Th2Pd (I4/mcm): calculated and measured properties

Volume. Calculations give 26.76 Å³/atom with PET-OMat-S (machine-learned potential), 25.48 Å³/atom with GGA-PBEsol, 26.19 Å³/atom with r²SCAN+rVV10, 26.52 Å³/atom with MACE-MPA-0 (machine-learned potential), 26.22 Å³/atom with rev-vdW-DF2, 26.75 Å³/atom with GGA-PBE and 26.62 Å³/atom with r²SCAN. Experiment gives 26.55 Å³/atom (diffraction) and 26.48 Å³/atom (diffraction).

Superconducting temperature. Calculations give 2.2 K with PBEsol + SOC, by McMillan's formula, 1.8 K with r²SCAN, 2 K with PBEsol + SOC, 2.1 K with r²SCAN, by Allen and Dynes formula, 2.3 K with PBEsol + SOC, by Allen and Dynes formula and 2 K with r²SCAN, by McMillan's formula. Experiment gives 0.85 K (C16).

Lattice constant c. Calculations give 5.951 Å with r²SCAN. Experiment gives 5.93 Å (CuAl2 type).

Lattice constant a. Calculations give 7.328 Å with r²SCAN. In the lab it is 7.33 Å and 7.313 Å (diffraction).

Band gap. Calculations give 0.00 eV with GGA-PBE, 0.00 eV with r²SCAN+SOC, 0.00 eV with rev-vdW-DF2, 0.00 eV with DFT-LDA, 0.00 eV with r²SCAN, 0.00 eV with r²SCAN+rVV10, 0.00 eV with optB86b-vdW and 0.00 eV with GGA-PBEsol. In the lab it is 0 eV (C16, a metal, no gap).